Calculated properties

TaOI2 (#12) | the study of doping limits (r2SCAN+rVV10, against HSE06's band edges) | n-type doping limit below the conduction band minimum: -0.89 eV
Cd(OH)Cl (cadmium hydroxide chloride) (#186) | HSE06+D3 | volume: 14.6 Å3/atom; vs lab value: volume = 14.87 Å³/atom (diffraction)